DFT results

TiReS₂Te₂ (P6̄m2, #187); PET-OMat-S (machine-learned potential) (remark: doubtful: it includes the strain energy of another functional's geometry); E_form -0.49 eV per atom
Ge₃C (P3m1, #156); SCAN; E_form 0.59 eV per atom
Au₃Se₂ (P4̄2₁m, #113); PBE (remark: doubtful: it includes the strain energy of another functional's geometry); E_form 0.14 eV per atom
Ga₇Te₁₀ (R32, #155); PBE; E_form -0.33 eV per atom; vs experiment: formation enthalpy -958 kJ/mol (relying on a tabulated enthalpy of Ga₂Te₃, at 298 K, by the electromotive force method)